DFT results

Q: What does DFT (PBE) give for LiSiNO in Pca21 (-3.6% uniaxial strain along [010])?
A: The volume per atom is 10 Å³ per atom.

Q: What does EAM (force field) give for orthorhombic Co1 Fe6 Ni1 in Amm2?
A: The volume per atom is 12 Å³ per atom.

Task: estimate the DFT (PBEsol) result for orthorhombic Ag2 Cu1 Sn1 in Pmm2 (-1% uniaxial strain along [001]).
Answer: volume per atom 17 Å³ per atom

Q: What does DFT-LDA give for orthorhombic O2 Pb1 S1 Ti1 in Amm2 (at 12 GPa)?
A: The volume per atom is 14 Å³ per atom.

Q: What does DFT (PBE) give for cubic Fe2 Se4 Zn1 in Fd-3m (remark: not the ground state)?
A: The volume per atom is 19 Å³ per atom.

Task: estimate the PET-OMat-S (machine-learned potential) result for orthorhombic Al9 Nb2 Ta1 Ti4 in Pmmm (+1% biaxial strain in the (010) plane).
Answer: volume per atom 17 Å³ per atom

Task: estimate the DFT (PBEsol) result for WC in P63mc.
Answer: volume per atom 12 Å³ per atom
When WC (P-6m2) is measured, the volume is 10.38 Å³/atom (300 K, diffraction).

Task: estimate the PET-MAD-S 1.6 (machine-learned potential) result for orthorhombic Al1 Bi1 In1 P1 in Pmm2.
Answer: volume per atom 29 Å³ per atom

Q: What does DFT (PBEsol) give for monoclinic ordered In0.5Al0.5As0.5Sb0.5 in Pm?
A: The volume per atom is 29 Å³ per atom.

Q: What does DFT-LDA give for tetragonal Al3 As2 Sb1 in I-4m2 (-2% biaxial strain in the (001) plane)?
A: The volume per atom is 24 Å³ per atom.

Task: estimate the PET-OMat-S (machine-learned potential) result for orthorhombic Se5 Sn1 W1 in Pmn21 (at 2.5 GPa).
Answer: volume per atom 26 Å³ per atom

Task: estimate the DFT (PBE) result for orthorhombic Ag1 Cu1 O4 in Amm2.
Answer: volume per atom 11 Å³ per atom

Q: What does PET-MAD-S 1.6 (machine-learned potential) give for rhombohedral Li1 Nb1 Se3 in R-3c (at 2 GPa)?
A: The volume per atom is 22 Å³ per atom.

Task: estimate the SevenNet-0 (machine-learned potential) result for triclinic Li4 O5 Te1 in P-1.
Answer: volume per atom 10 Å³ per atom
When it is measured, the volume is 9.12 Å³/atom (diffraction).

Q: What does DFT (PBE) give for rock-salt CaS in Fm-3m?
A: The volume per atom is 23 Å³ per atom.
When it is measured, the volume is 23.03 Å³/atom (diffraction).

Task: estimate the DFT (PBE) result for rhombohedral H3 Ru1 in R-3c (at 12 GPa).
Answer: volume per atom 5 Å³ per atom